Calculated properties

* Mg2CdCaSe4 (Cm): r²SCAN volume 29 Å³ per atom
* zinc-blende indium nitride: GFN1-xTB (tight binding) volume 17 Å³ per atom [observed: InN (P63mc): volume 15.39 Å³/atom (diffraction)]
* strontium hafnate (P4/mbm), under uniaxial strain of +1.5% in the [110] direction: CHGNet 0.3.0+D3(BJ) (machine-learned potential) volume 14 Å³ per atom
* argutite (germanium dioxide), biaxial ε∥ = -1%, (100) plane: r²SCAN volume 9 Å³ per atom [observed: unstrained GeO2 (P42/mnm): volume 9.26 Å³/atom (diffraction)]
* Ni4GeSi3 (Pm), biaxial ε∥ = -1.5%, (001) plane: GFN1-xTB (tight binding) (remark: doubtful: it relaxed to a cell whose proportions differ from the given one's by over 8%) volume 14 Å³ per atom
* TaNbW2 (C2/m), C2/m order with 44% unlike pairs: PBE volume 17 Å³ per atom
* Bi5Sb3 (R3m), under uniaxial strain of +1.6% in the [11-20] direction: PET-OMAD-S (machine-learned potential) volume 33 Å³ per atom
* Cu3Mg2CdSb4 (P-42m), at a pressure of 2 GPa: CHGNet 0.3.0 (machine-learned potential) volume 25 Å³ per atom